Simulation summary

| Compound | Space group | Functional | Result | measured |
|---|---|---|---|---|
| InGa3P4 | Pm | DFT-r2SCAN | calculated band gap 1.41 eV | - |
| In4 N2 P1 Sb1 | Pm, #6 | DFT-r2SCAN | lowest optical phonon at the zone centre (negative if imaginary) 46.20 cm⁻¹ | - |
| Au1 In3 Ti4 | P4/mmm, #123 | SevenNet-l3i5 (machine-learned potential) | bulk modulus 106 GPa | - |
| Ag1 Au1 Sc2 | Fm$\bar{3}$m, #225 | PET-OMAD-S (machine-learned potential) | formation energy -0.58 eV/atom | - |
| NaO4Cl | I-42m | DFT (LDA) | volume 12.0 Å³/atom | NaO4Cl (Cmcm): volume 13.58 Å³/atom (diffraction) |
| Ba2 In1 Na1 | Fm$\bar{3}$m, #225 | r2SCAN+D4 | volume 41.5 Å³/atom | - |
| O6 Sc3 Y1 | R$\bar{3}$, #148 | DFT-PBEsol | volume 12.5 Å³/atom | - |
| Ag4 La1 Zn2 | I4/mmm, #139 | WC | calculated band gap 0.00 eV | - |